Relaxed structures from a DFT study of Mo on Sb's site in Sb2S3 (Pnma)

They can include metastable forms and reference structures, such as a clean host or a free molecule. Learned potentials proposed many of the starting structures, and made any amorphous part.

A periodic cell (MoS36Sb23, charge -2, atomic moments summing to 2.5 μB), relaxed in r2SCAN+rVV10 with forces of up to 0.18 eV/Å left:
60
Lattice="0 0 -11.2231 0 -11.4668 0 -11.522 0 0" pbc="T T T"
Sb -5.821 -6.993 -10.438
Sb -1.828 -6.921 -10.303
Sb -9.619 -6.918 -10.216
S -9.638 -1.566 -10.198
S -5.802 -1.558 -10.154
S -1.941 -1.632 -10.175
S -5.856 -9.287 -9.453
S -9.755 -9.039 -8.893
S -1.697 -9.022 -8.912
Sb -3.867 -2.662 -8.877
Sb 0 -2.73 -8.913
Sb -7.731 -2.638 -8.898
S -7.578 -6.262 -8.579
S -3.946 -6.268 -8.641
S -11.498 -6.144 -8.542
S -0.012 -0.649 -7.511
S -7.7 -0.555 -7.448
S -3.841 -0.594 -7.446
Sb -3.776 -8.343 -7.314
Mo -11.46 -8.211 -7.208
Sb -7.753 -8.38 -7.089
S -1.917 -3.471 -6.651
S -9.604 -3.431 -6.618
S -5.775 -3.435 -6.63
S -1.937 -7.218 -5.965
S -9.593 -7.172 -5.902
S -5.675 -7.105 -5.83
Sb -1.878 -1.174 -5.717
Sb -9.6 -1.016 -5.695
Sb -5.757 -1.18 -5.624
S -11.407 -9.964 -5.332
Sb -11.48 -4.529 -4.896
Sb -7.721 -4.527 -4.908
Sb -3.854 -4.576 -4.832
S -7.786 -10.062 -4.649
S -3.86 -10.131 -4.63
S -7.683 -2.251 -3.912
S -3.85 -2.274 -3.902
S -0.02 -2.283 -3.89
Sb -9.749 -8.976 -3.755
Sb -5.304 -8.331 -3.671
Sb -2.386 -8.341 -3.697
S -9.59 -5.184 -3.143
S -5.772 -5.16 -3.111
S -1.919 -5.187 -3.13
S -9.801 -10.989 -1.994
S -1.922 -10.986 -1.807
S -5.613 -10.918 -1.681
Sb -9.579 -3.184 -1.577
Sb -5.747 -3.18 -1.53
Sb -1.908 -3.187 -1.533
S -7.793 -8.051 -0.869
S -3.673 -8.084 -0.691
S -11.513 -8.005 -0.746
S -11.49 -4.361 -0.383
Sb -11.517 -10.441 -0.294
S -3.833 -4.358 -0.333
S -7.668 -4.343 -0.335
Sb -3.729 -10.465 -0.088
Sb -7.456 -10.323 -0.074

A periodic cell (MoS36Sb23, atomic moments summing to 2.5 μB), relaxed in r2SCAN+rVV10 with forces of up to 0.13 eV/Å left:
60
Lattice="0 0 -11.2231 0 -11.4668 0 -11.522 0 0" pbc="T T T"
Sb -5.749 -6.893 -10.442
Sb -9.593 -6.812 -10.375
Sb -1.904 -6.808 -10.383
S -5.793 -1.454 -10.203
S -9.629 -1.444 -10.208
S -1.955 -1.446 -10.205
S -5.76 -9.164 -9.466
S -9.776 -9.014 -9.196
S -1.736 -9.013 -9.198
Sb -7.718 -2.546 -8.94
Sb -3.859 -2.55 -8.94
Sb -0.024 -2.528 -8.948
S -11.514 -6.151 -8.661
S -7.65 -6.233 -8.628
S -3.862 -6.226 -8.64
Mo -11.512 -8.204 -7.47
S -7.699 -0.54 -7.406
S -3.86 -0.541 -7.408
S -0.017 -0.514 -7.409
Sb -7.712 -8.293 -7.164
Sb -3.779 -8.28 -7.164
S -9.612 -3.457 -6.656
S -1.926 -3.458 -6.66
S -5.771 -3.467 -6.65
S -9.7 -7.396 -5.957
S -1.799 -7.357 -5.972
S -5.745 -7.224 -5.827
Sb -9.63 -1.201 -5.654
Sb -5.784 -1.201 -5.671
Sb -1.937 -1.202 -5.66
Sb -7.681 -4.605 -4.908
Sb -3.847 -4.601 -4.901
Sb -0.003 -4.626 -4.907
S -0.01 -10.114 -4.568
S -7.662 -10.07 -4.495
S -3.881 -10.071 -4.506
S -7.699 -2.331 -3.92
S -3.846 -2.328 -3.919
S -0.01 -2.343 -3.928
Sb -9.645 -8.921 -3.364
Sb -1.898 -8.929 -3.374
Sb -5.773 -8.825 -3.413
S -9.605 -5.239 -3.149
S -5.762 -5.214 -3.139
S -1.919 -5.236 -3.147
S -9.609 -10.913 -1.744
S -5.753 -10.888 -1.695
S -1.919 -10.902 -1.733
Sb -9.593 -3.216 -1.636
Sb -5.753 -3.207 -1.606
Sb -1.914 -3.212 -1.633
S -11.517 -7.958 -0.942
S -7.732 -7.991 -0.916
S -3.783 -7.982 -0.893
S -11.513 -4.291 -0.359
S -7.674 -4.308 -0.352
S -3.826 -4.307 -0.35
Sb -7.64 -10.276 -0.035
Sb -3.877 -10.27 -0.012
Sb -11.519 -10.23 -0.015

A periodic cell (MoS36Sb23, charge +2, atomic moments summing to 0.8 μB), relaxed in r2SCAN+rVV10 with forces of up to 0.17 eV/Å left:
60
Lattice="0 0 -11.2231 0 -11.4668 0 -11.522 0 0" pbc="T T T"
Sb -11.513 -10.267 -11.22
Sb -3.917 -10.328 -11.208
Sb -9.433 -6.859 -10.553
Sb -2.087 -6.832 -10.54
Sb -5.762 -6.831 -10.336
S -5.795 -1.451 -10.198
S -9.623 -1.4 -10.211
S -1.972 -1.41 -10.207
S -5.752 -9.133 -9.404
S -9.85 -8.946 -9.181
S -1.653 -8.934 -9.169
Sb -7.72 -2.519 -8.916
Sb -3.859 -2.526 -8.909
Sb -0.03 -2.435 -8.94
S -11.493 -5.812 -8.671
S -7.678 -6.251 -8.619
S -3.841 -6.242 -8.623
Mo -11.51 -7.736 -7.724
S -7.708 -0.522 -7.379
S -3.861 -0.524 -7.382
S -0.018 -0.456 -7.371
Sb -7.727 -8.42 -7.283
Sb -3.753 -8.398 -7.262
S -5.777 -3.458 -6.657
S -9.611 -3.446 -6.654
S -1.933 -3.447 -6.665
S -9.847 -7.58 -6.095
S -1.657 -7.492 -6.105
S -5.744 -7.291 -5.923
Sb -1.937 -1.198 -5.661
Sb -9.632 -1.193 -5.65
Sb -5.786 -1.208 -5.629
Sb -7.698 -4.586 -4.938
Sb -3.843 -4.585 -4.93
Sb -0.002 -4.617 -4.868
S -7.677 -10.024 -4.528
S -3.86 -10.026 -4.539
S -0.006 -10.201 -4.348
S -0.016 -2.355 -3.892
S -7.678 -2.349 -3.898
S -3.877 -2.349 -3.895
Sb -5.766 -8.689 -3.622
Sb -9.653 -8.957 -3.255
Sb -1.883 -8.967 -3.261
S -9.603 -5.261 -3.157
S -5.769 -5.264 -3.173
S -1.926 -5.255 -3.158
S -9.538 -10.933 -1.684
S -1.981 -10.923 -1.678
S -5.743 -10.826 -1.671
Sb -5.759 -3.309 -1.611
Sb -9.603 -3.229 -1.64
Sb -1.913 -3.228 -1.638
S -11.512 -7.999 -0.978
S -7.711 -7.975 -0.861
S -3.799 -7.966 -0.834
S -11.514 -4.282 -0.375
S -7.714 -4.361 -0.313
S -3.791 -4.376 -0.321
Sb -7.58 -10.338 -0.007

A periodic cell (MoS36Sb23, charge -4, atomic moments summing to 1 μB), relaxed in r2SCAN+rVV10 with forces of up to 0.15 eV/Å left:
60
Lattice="0 0 -11.2231 0 -11.4668 0 -11.522 0 0" pbc="T T T"
Sb -3.847 -10.401 -11.186
Sb -7.574 -10.238 -11.213
Sb -9.505 -6.731 -10.459
Sb -5.738 -6.962 -10.289
Sb -1.725 -6.898 -10.234
S -9.651 -1.554 -10.197
S -5.797 -1.557 -10.165
S -1.932 -1.598 -10.165
S -5.918 -9.251 -9.365
S -9.844 -9.075 -9.386
S -1.577 -9.035 -8.923
Sb -0.009 -2.752 -8.915
Sb -3.874 -2.674 -8.922
Sb -7.753 -2.626 -8.875
S -11.322 -6.252 -8.575
S -7.793 -6.266 -8.629
S -3.908 -6.223 -8.535
S -11.508 -0.659 -7.517
S -3.866 -0.607 -7.466
S -7.708 -0.519 -7.475
Mo -11.179 -8.331 -7.316
Sb -3.669 -8.299 -7.153
Sb -8.44 -8.413 -7.09
S -5.807 -3.456 -6.652
S -1.896 -3.469 -6.71
S -9.587 -3.444 -6.598
S -1.688 -7.375 -5.946
S -5.404 -7.102 -5.7
Sb -1.907 -1.201 -5.717
Sb -9.623 -0.903 -5.689
S -9.827 -7.049 -5.602
Sb -5.74 -1.189 -5.645
S -11.247 -10.085 -5.335
Sb -3.891 -4.646 -4.857
Sb -11.516 -4.509 -4.879
Sb -7.792 -4.512 -4.931
S -3.859 -10.215 -4.718
S -7.794 -10.068 -4.552
S -3.84 -2.261 -3.976
S -7.648 -2.274 -3.863
S -0.052 -2.215 -3.901
Sb -9.733 -9.023 -3.603
Sb -2.184 -8.746 -3.554
Sb -5.128 -8.401 -3.579
S -1.938 -5.194 -3.113
S -9.623 -5.114 -3.119
S -5.714 -5.15 -3.108
S -9.785 -10.96 -1.781
S -2.105 -10.868 -1.775
S -5.688 -10.857 -1.592
Sb -1.925 -3.176 -1.553
Sb -9.565 -3.096 -1.577
Sb -5.691 -3.116 -1.595
S -7.73 -7.978 -0.909
S -0.128 -7.942 -0.902
S -3.719 -8.014 -0.541
S -11.49 -4.317 -0.394
S -7.642 -4.269 -0.398
S -3.806 -4.342 -0.312
Sb -0.012 -10.264 -0.085

A periodic cell (MoS36Sb23, charge +3), relaxed in r2SCAN+rVV10 with forces of up to 0.21 eV/Å left:
60
Lattice="0 0 -11.2231 0 -11.4668 0 -11.522 0 0" pbc="T T T"
Sb -3.7 -10.287 -11.221
Sb -7.564 -10.247 -11.216
Sb -5.639 -6.937 -10.574
Sb -9.4 -6.77 -10.416
Sb -1.869 -6.823 -10.31
S -9.689 -1.415 -10.173
S -5.871 -1.426 -10.216
S -2.012 -1.444 -10.19
S -1.589 -9.283 -9.756
S -9.781 -9.249 -9.801
S -5.734 -9.24 -9.536
Sb -0.068 -2.552 -8.952
Sb -7.766 -2.534 -8.939
Sb -3.922 -2.53 -8.946
S -3.712 -6.414 -8.654
S -7.685 -6.348 -8.664
S -11.455 -6.279 -8.62
S -3.909 -0.568 -7.359
S -0.072 -0.579 -7.35
S -7.727 -0.567 -7.345
Sb -11.452 -8.394 -7.231
Sb -7.615 -8.442 -7.179
Sb -3.801 -8.5 -7.116
S -9.646 -3.508 -6.617
S -5.802 -3.507 -6.587
S -1.998 -3.517 -6.609
S -5.706 -7.288 -6.036
S -1.859 -7.35 -5.872
S -9.545 -7.307 -5.868
Sb -9.661 -1.26 -5.629
Sb -1.974 -1.257 -5.647
Sb -5.826 -1.249 -5.607
Sb -7.73 -4.585 -4.873
Sb -3.875 -4.597 -4.869
Sb -0.038 -4.592 -4.833
S -11.478 -10.119 -4.617
S -7.632 -10.046 -4.516
S -3.795 -10.049 -4.52
S -0.056 -2.337 -3.853
S -7.716 -2.353 -3.84
S -3.923 -2.382 -3.799
Sb -9.575 -8.844 -3.564
Sb -1.843 -8.864 -3.523
Sb -5.71 -8.889 -3.187
S -5.816 -5.332 -3.111
S -1.947 -5.257 -3.095
S -9.641 -5.232 -3.098
S -5.695 -10.939 -1.726
S -9.804 -10.753 -1.61
S -1.616 -10.741 -1.578
Sb -5.788 -3.343 -1.616
Sb -9.635 -3.229 -1.551
Sb -1.954 -3.243 -1.573
S -11.415 -7.807 -1.339
S -7.584 -7.961 -0.993
S -3.804 -7.998 -0.981
Mo -11.395 -9.708 -0.338
S -3.846 -4.37 -0.28
S -0.021 -4.304 -0.266
S -7.77 -4.393 -0.249

A periodic cell (MoS36Sb23, charge +2, atomic moments summing to 0.9 μB), relaxed in r2SCAN+rVV10 with forces of up to 0.28 eV/Å left:
60
Lattice="0 0 -11.2231 0 -11.4668 0 -11.522 0 0" pbc="T T T"
Sb -5.75 -6.961 -10.546
Sb -9.52 -6.786 -10.351
Sb -1.976 -6.797 -10.324
S -9.627 -1.397 -10.171
S -5.787 -1.439 -10.194
S -1.95 -1.418 -10.171
S -9.835 -9.233 -9.757
S -1.681 -9.241 -9.741
S -5.769 -9.19 -9.454
Sb -7.707 -2.531 -8.939
Sb -3.854 -2.545 -8.935
Sb -0.015 -2.53 -8.938
S -7.762 -6.317 -8.65
S -3.76 -6.336 -8.637
S -11.521 -6.243 -8.62
S -7.686 -0.555 -7.358
S -3.858 -0.561 -7.359
S -0.011 -0.553 -7.353
Sb -7.666 -8.412 -7.168
Sb -3.858 -8.434 -7.159
Sb -11.508 -8.348 -7.207
S -9.594 -3.487 -6.597
S -5.763 -3.486 -6.584
S -1.933 -3.491 -6.6
S -5.756 -7.258 -6.026
S -9.592 -7.273 -5.866
S -1.909 -7.302 -5.867
Sb -9.614 -1.23 -5.629
Sb -5.771 -1.223 -5.616
Sb -1.931 -1.232 -5.632
Sb -11.519 -4.56 -4.825
Sb -7.679 -4.563 -4.846
Sb -3.833 -4.568 -4.847
S -0.012 -10.087 -4.612
S -3.852 -10.05 -4.538
S -7.694 -10.041 -4.526
S -7.666 -2.326 -3.826
S -3.864 -2.326 -3.836
S -0.005 -2.305 -3.847
Sb -9.623 -8.859 -3.509
Sb -1.918 -8.862 -3.515
Sb -5.764 -8.923 -3.179
S -5.754 -5.284 -3.093
S -9.599 -5.199 -3.084
S -1.913 -5.205 -3.082
S -5.758 -10.956 -1.751
S -9.841 -10.728 -1.601
S -1.692 -10.739 -1.588
Sb -5.75 -3.292 -1.575
Sb -9.587 -3.181 -1.563
Sb -1.912 -3.187 -1.554
S -11.518 -7.747 -1.364
S -7.643 -7.974 -0.963
S -3.883 -7.993 -0.97
Mo -0.001 -9.625 -0.319
S -11.501 -4.261 -0.275
S -7.702 -4.34 -0.271
S -3.787 -4.342 -0.268
Sb -7.736 -10.279 -0.007
Sb -3.788 -10.293 -0.014

A periodic cell (MoS36Sb23, charge +1, atomic moments summing to 1.7 μB), relaxed in r2SCAN+rVV10 with forces of up to 0.15 eV/Å left:
60
Lattice="0 0 -11.2231 0 -11.4668 0 -11.522 0 0" pbc="T T T"
Sb -3.548 -10.328 -11.215
Sb -5.545 -6.96 -10.479
Sb -9.421 -6.87 -10.511
Sb -1.682 -6.938 -10.519
S -2.1 -1.478 -10.159
S -5.919 -1.429 -10.159
S -9.907 -1.265 -10.234
S -9.591 -9.269 -9.702
S -1.532 -9.334 -9.692
S -5.633 -9.258 -9.516
Sb -4.007 -2.573 -8.868
Sb -0.142 -2.508 -8.933
Sb -7.88 -2.412 -8.901
S -3.638 -6.43 -8.735
S -11.366 -6.304 -8.73
S -7.575 -6.342 -8.734
S -3.973 -0.542 -7.373
S -7.86 -0.447 -7.363
S -0.148 -0.533 -7.344
Sb -11.379 -8.31 -7.151
Sb -7.565 -8.336 -7.172
Sb -3.687 -8.395 -7.119
S -5.96 -3.417 -6.693
S -2.054 -3.465 -6.612
S -9.724 -3.444 -6.585
S -5.613 -7.27 -5.961
S -9.47 -7.195 -5.919
S -1.778 -7.222 -5.922
Sb -9.786 -1.178 -5.596
Sb -5.93 -1.189 -5.636
Sb -2.087 -1.196 -5.626
Sb -7.82 -4.541 -4.856
Sb -0.115 -4.541 -4.864
Sb -3.949 -4.568 -4.82
S -3.674 -10.07 -4.475
S -11.392 -10.027 -4.545
S -7.581 -10.037 -4.489
S -4.007 -2.294 -3.888
S -0.135 -2.288 -3.855
S -7.788 -2.292 -3.843
Sb -9.486 -8.882 -3.278
Sb -5.632 -8.945 -3.24
Sb -1.756 -8.935 -3.239
S -9.71 -5.183 -3.104
S -5.873 -5.238 -3.091
S -2.05 -5.196 -3.108
S -5.585 -10.981 -1.747
S -9.626 -10.864 -1.666
S -1.549 -10.901 -1.583
Sb -9.705 -3.157 -1.59
Sb -5.861 -3.234 -1.574
Sb -2.039 -3.185 -1.537
S -11.346 -7.965 -1.067
S -3.686 -8.061 -0.997
S -7.515 -8.026 -1.043
S -7.807 -4.266 -0.286
S -3.926 -4.327 -0.283
S -0.101 -4.275 -0.315
Mo -11.223 -10.073 -0.07
Sb -7.42 -10.28 -0.027

A periodic cell (MoS36Sb23, charge +1, atomic moments summing to 1.7 μB), relaxed in r2SCAN+rVV10 with forces of up to 0.15 eV/Å left:
60
Lattice="0 0 -11.2231 0 -11.4668 0 -11.522 0 0" pbc="T T T"
Sb -3.694 -10.29 -11.211
Sb -5.676 -6.936 -10.483
Sb -1.814 -6.881 -10.511
Sb -9.536 -6.846 -10.501
S -9.781 -1.36 -10.178
S -5.886 -1.427 -10.161
S -2.039 -1.441 -10.149
S -1.654 -9.275 -9.688
S -9.717 -9.248 -9.697
S -5.726 -9.232 -9.512
Sb -7.823 -2.483 -8.909
Sb -3.954 -2.545 -8.882
Sb -0.107 -2.531 -8.904
S -3.748 -6.386 -8.722
S -11.465 -6.276 -8.718
S -7.671 -6.342 -8.718
S -7.793 -0.506 -7.354
S -3.942 -0.535 -7.359
S -0.103 -0.535 -7.342
Sb -11.473 -8.293 -7.165
Sb -7.65 -8.336 -7.155
Sb -3.776 -8.365 -7.135
S -2.018 -3.455 -6.597
S -9.686 -3.448 -6.583
S -5.872 -3.441 -6.62
S -5.704 -7.259 -5.951
S -9.558 -7.199 -5.911
S -1.866 -7.209 -5.918
Sb -9.719 -1.181 -5.605
Sb -5.87 -1.19 -5.61
Sb -2.033 -1.19 -5.614
Sb -3.92 -4.557 -4.83
Sb -7.769 -4.549 -4.84
Sb -0.081 -4.548 -4.838
S -3.769 -10.063 -4.468
S -11.492 -10.029 -4.54
S -7.671 -10.048 -4.474
S -3.948 -2.298 -3.856
S -7.758 -2.298 -3.839
S -0.095 -2.29 -3.847
Sb -9.588 -8.888 -3.289
Sb -1.86 -8.907 -3.261
Sb -5.724 -8.94 -3.235
S -9.679 -5.189 -3.087
S -5.837 -5.234 -3.085
S -2.003 -5.193 -3.086
S -5.692 -10.961 -1.722
S -1.661 -10.853 -1.58
S -9.747 -10.838 -1.625
Sb -9.662 -3.169 -1.571
Sb -5.826 -3.227 -1.565
Sb -1.996 -3.183 -1.543
S -11.454 -7.907 -1.065
S -7.618 -8.01 -1.019
S -3.788 -8.027 -0.992
S -7.761 -4.295 -0.285
S -3.892 -4.315 -0.279
S -0.061 -4.265 -0.289
Mo -11.388 -10.001 -0.077
Sb -7.569 -10.265 -0.007

A periodic cell (MoS36Sb23, atomic moments summing to 2.5 μB), relaxed in r2SCAN+rVV10 with forces of up to 0.13 eV/Å left:
60
Lattice="0 0 -11.2231 0 -11.4668 0 -11.522 0 0" pbc="T T T"
Sb -3.599 -10.299 -11.203
Sb -9.428 -6.859 -10.543
Sb -5.568 -6.932 -10.473
Sb -1.701 -6.878 -10.541
S -5.843 -1.436 -10.155
S -2.014 -1.446 -10.151
S -9.778 -1.326 -10.199
S -1.603 -9.245 -9.668
S -9.591 -9.193 -9.65
S -5.627 -9.166 -9.436
Sb -3.933 -2.563 -8.889
Sb -7.806 -2.462 -8.923
Sb -0.081 -2.519 -8.913
S -11.389 -6.244 -8.752
S -7.602 -6.274 -8.736
S -3.641 -6.325 -8.73
S -7.774 -0.484 -7.374
S -3.91 -0.536 -7.375
S -0.081 -0.521 -7.357
Sb -7.57 -8.279 -7.22
Sb -3.701 -8.31 -7.182
Sb -11.395 -8.244 -7.189
S -9.663 -3.435 -6.593
S -5.86 -3.428 -6.648
S -1.981 -3.445 -6.603
S -5.627 -7.241 -5.964
S -9.482 -7.167 -5.926
S -1.786 -7.179 -5.911
Sb -9.708 -1.165 -5.612
Sb -5.858 -1.173 -5.637
Sb -2.023 -1.17 -5.624
Sb -0.068 -4.54 -4.856
Sb -3.904 -4.556 -4.84
Sb -7.764 -4.546 -4.85
S -7.609 -10.052 -4.517
S -3.685 -10.075 -4.487
S -11.414 -10.026 -4.542
S -7.735 -2.283 -3.859
S -3.926 -2.284 -3.887
S -0.064 -2.279 -3.857
Sb -9.5 -8.917 -3.277
Sb -1.783 -8.931 -3.253
Sb -5.649 -8.993 -3.242
S -9.65 -5.176 -3.093
S -5.81 -5.209 -3.094
S -1.982 -5.171 -3.099
S -5.638 -10.983 -1.745
S -9.589 -10.86 -1.646
S -1.608 -10.878 -1.593
Sb -5.795 -3.191 -1.575
Sb -9.637 -3.138 -1.605
Sb -1.965 -3.149 -1.561
S -11.389 -7.925 -1.054
S -7.52 -8.014 -1.009
S -3.732 -8.038 -0.998
S -7.731 -4.25 -0.308
S -3.862 -4.289 -0.303
S -0.035 -4.239 -0.319
Sb -7.568 -10.288 -0.022
Mo -11.329 -10.04 -0.038

A periodic cell (MoS36Sb23, charge -3, atomic moments summing to 1.7 μB), relaxed in r2SCAN+rVV10 with forces of up to 0.25 eV/Å left:
60
Lattice="0 0 -11.2231 0 -11.4668 0 -11.522 0 0" pbc="T T T"
S -10.594 -0.891 -10.847
Sb -1.772 -6.918 -10.618
Sb -9.531 -6.793 -10.598
Sb -5.679 -7.066 -10.486
S -2.327 -1.431 -10.235
S -6.01 -1.517 -10.043
S -1.582 -9.267 -9.76
S -5.734 -9.224 -9.368
S -9.812 -8.995 -9.406
Sb -4.041 -2.66 -9.02
Sb -11.015 -2.43 -9.004
S -3.721 -6.362 -8.818
S -7.627 -6.277 -8.756
S -0.026 -6.094 -8.794
Sb -7.918 -2.778 -8.677
Sb -7.541 -8.317 -7.329
Sb -11.472 -8.141 -7.32
S -7.774 -0.665 -7.306
S -11.396 -0.551 -7.309
S -3.87 -0.645 -7.31
Sb -3.745 -8.27 -7.164
S -1.901 -3.547 -6.456
S -5.765 -3.541 -6.407
S -9.581 -3.515 -6.348
S -9.519 -7.154 -6.034
S -5.677 -7.217 -5.991
S -1.956 -7.027 -5.894
Sb -1.946 -1.249 -5.623
Sb -5.721 -1.259 -5.54
Sb -9.601 -1.177 -5.512
S -0.008 -9.881 -4.686
Sb -7.666 -4.602 -4.69
Sb -3.79 -4.585 -4.671
Sb -0.1 -4.598 -4.671
S -7.639 -10.048 -4.581
S -3.693 -10.01 -4.535
S -3.84 -2.248 -3.768
S -7.642 -2.335 -3.685
S -0.026 -2.312 -3.717
Sb -9.542 -8.789 -3.507
Sb -1.843 -8.846 -3.295
Sb -5.675 -9.103 -3.138
S -9.61 -5.218 -2.958
S -5.736 -5.211 -2.905
S -1.942 -5.125 -2.898
S -9.843 -10.882 -2.105
S -5.546 -11.121 -1.794
S -1.614 -10.813 -1.627
Sb -9.657 -3.102 -1.614
Sb -5.809 -3.137 -1.432
Sb -1.955 -2.957 -1.273
S -3.817 -8.063 -1.061
S -11.369 -7.822 -1.1
S -7.758 -8.142 -0.995
S -3.848 -4.294 -0.196
S -11.483 -4.195 -0.211
S -7.75 -4.207 -0.213
Sb -8.421 -10.454 -0.13
Sb -3.683 -10.394 -0.069
Mo -11.254 -10.021 -0.104

A periodic cell (MoS36Sb23, charge -3, atomic moments summing to 1.9 μB), relaxed in r2SCAN+rVV10 with forces of up to 0.21 eV/Å left:
60
Lattice="0 0 -11.2231 0 -11.4668 0 -11.522 0 0" pbc="T T T"
Sb -3.55 -10.352 -11.213
S -10.507 -0.87 -10.793
Sb -1.785 -6.824 -10.688
Sb -9.554 -6.889 -10.63
Sb -5.622 -6.995 -10.519
S -2.336 -1.455 -10.214
S -6.053 -1.514 -10.045
S -1.584 -9.324 -9.8
S -9.663 -9.215 -9.738
S -5.71 -9.222 -9.483
Sb -4.075 -2.674 -9.014
Sb -11.061 -2.456 -9.028
S -3.675 -6.418 -8.8
S -11.455 -6.251 -8.837
S -7.672 -6.336 -8.803
Sb -7.955 -2.818 -8.693
Sb -11.459 -8.262 -7.285
Sb -7.612 -8.314 -7.27
S -7.805 -0.696 -7.309
S -3.907 -0.659 -7.318
S -11.428 -0.596 -7.293
Sb -3.751 -8.377 -7.218
S -1.948 -3.576 -6.463
S -5.78 -3.569 -6.393
S -9.613 -3.543 -6.335
S -5.662 -7.23 -6.054
S -9.542 -7.166 -6.026
S -1.845 -7.177 -5.998
Sb -5.772 -1.271 -5.56
Sb -1.967 -1.284 -5.637
Sb -9.625 -1.205 -5.5
Sb -7.742 -4.622 -4.669
Sb -3.868 -4.58 -4.666
S -7.642 -9.995 -4.625
S -11.469 -9.942 -4.59
Sb -0.126 -4.62 -4.626
S -3.735 -10.054 -4.542
S -3.865 -2.265 -3.761
S -7.674 -2.345 -3.687
S -0.062 -2.318 -3.708
Sb -9.534 -8.814 -3.38
Sb -5.698 -9.008 -3.27
Sb -1.848 -8.878 -3.288
S -9.644 -5.204 -2.943
S -5.771 -5.191 -2.883
S -1.978 -5.168 -2.885
S -5.709 -11.015 -1.819
S -9.601 -10.787 -1.849
S -1.679 -10.888 -1.704
Sb -9.687 -3.033 -1.571
Sb -5.871 -3.105 -1.42
Sb -1.99 -3.017 -1.27
S -7.564 -8.047 -1.074
S -3.773 -8.038 -1.056
S -11.466 -7.892 -1.148
Mo -11.368 -10.115 -0.161
S -3.887 -4.311 -0.178
S -11.492 -4.213 -0.214
S -7.796 -4.194 -0.212
Sb -7.673 -10.353 -0.127

A periodic cell (MoS72Sb47, charge +2, atomic moments summing to 0.8 μB), relaxed in r2SCAN+rVV10:
120
Lattice="0 11.4668 -11.2231 0 -11.4668 -11.2231 -11.522 0 -11.2231" pbc="T T T"
Sb -9.676 -1.16 -28.06
S -7.745 1.447 -26.994
S -7.692 -2.24 -26.419
Sb -9.642 2.554 -25.708
S -9.599 -5.199 -25.585
S -9.743 6.213 -25.458
S -9.66 0.524 -24.193
S -5.849 0.511 -24.222
Sb -9.629 -3.205 -24.012
Sb -5.833 -3.23 -23.959
S -11.435 -8.054 -23.56
S -7.721 3.451 -23.41
S -11.503 -4.309 -22.767
S -7.725 -4.324 -22.728
S -7.808 7.236 -22.714
Sb -7.7 1.13 -22.533
Sb -3.843 1.237 -22.485
S -10.467 10.652 -21.798
Sb -9.589 -6.896 -21.704
Sb -5.607 4.546 -21.737
Sb -9.484 4.585 -21.682
S -9.606 -1.426 -21.388
S -5.861 -1.44 -21.348
S -2.287 -1.441 -21.335
S -1.665 2.047 -21.065
S -9.739 -9.239 -20.896
S -5.615 2.202 -20.829
S -9.601 2.355 -20.595
Sb -0.206 -2.237 -20.232
Sb -11.511 -2.561 -20.111
Sb -4.038 -2.636 -20.052
Sb -7.756 -2.533 -20.106
S -3.681 5.034 -20.031
S -7.504 5.149 -19.966
S -7.777 -6.289 -19.918
Sb -7.551 8.969 -19.916
S -3.859 -6.269 -19.824
S -7.847 11.074 -18.669
S -11.484 -0.535 -18.584
Sb -11.416 3.144 -18.584
S -7.739 -0.57 -18.503
S -3.986 -0.616 -18.493
S -0.183 -0.422 -18.505
Sb -7.771 -8.298 -18.384
Sb -7.58 3.15 -18.389
Sb -3.772 3.117 -18.335
Sb -0.025 3.178 -18.335
S -5.925 8.15 -18.123
S -1.999 -3.47 -17.787
S -9.676 8.042 -17.841
S -9.645 -3.489 -17.707
S -5.885 -3.514 -17.666
S -9.472 4.27 -17.223
S -5.634 4.275 -17.167
S -1.955 -7.293 -17.06
S -9.693 -7.157 -17.107
S -5.86 -7.25 -17.135
S -1.918 4.312 -17.112
Sb -5.793 10.351 -16.906
Sb -9.66 -1.195 -16.776
Sb -2.012 -1.208 -16.766
Sb -5.824 -1.225 -16.738
Sb -0.122 -4.559 -16.128
Sb -7.853 6.931 -16.116
Sb -3.935 -4.62 -16.005
Sb -7.739 -4.632 -15.94
Sb -3.898 6.86 -15.943
S -11.444 1.446 -15.81
S -3.841 -10.081 -15.707
S -3.81 1.432 -15.748
S -7.638 1.46 -15.748
S -0.04 1.454 -15.736
S -4.006 9.234 -15.246
S -0.034 -2.32 -15.087
S -3.908 -2.368 -14.992
Sb -1.861 -8.732 -14.893
S -7.775 -2.38 -14.913
Sb -9.555 2.662 -14.578
Sb -5.789 -8.916 -14.534
Sb -1.938 2.553 -14.463
Sb -5.731 2.522 -14.446
S -1.93 -5.24 -14.305
S -5.822 6.257 -14.31
S -2.093 6.282 -14.279
S -5.803 -5.285 -14.215
S -5.735 0.494 -12.956
S -9.63 0.678 -12.994
S -1.593 -10.982 -12.872
Sb -9.713 -3.172 -12.858
S -1.927 0.542 -12.928
Sb -1.951 -3.215 -12.785
Sb -5.836 -3.223 -12.728
Sb -2.052 8.293 -12.691
S -3.797 -8.039 -12.358
S -7.63 3.444 -12.191
S -3.86 3.439 -12.129
S -0.006 3.482 -12.137
Mo -0.024 -10.262 -11.511
S -3.828 -4.318 -11.488
S -0.181 7.216 -11.499
S -3.963 7.139 -11.442
Sb -3.911 1.145 -11.232
Sb -7.795 1.195 -11.176
Sb -0.04 1.207 -11.184
Sb -1.791 -7.002 -10.626
Sb -5.755 4.533 -10.43
Sb -1.876 4.602 -10.353
S -1.848 -1.452 -10.177
S -5.708 -1.508 -10.119
S -5.806 2.281 -9.39
S -1.903 2.332 -9.346
Sb -3.755 -2.582 -8.924
S -0.027 -6.342 -8.767
S -0.011 5.277 -8.626
S -3.803 -0.511 -7.427
Sb -3.922 3.12 -7.235
S -1.912 -3.433 -6.628
Sb -1.965 -1.162 -5.684
Sb -0.039 -4.529 -4.857
S -0.101 -2.308 -3.788
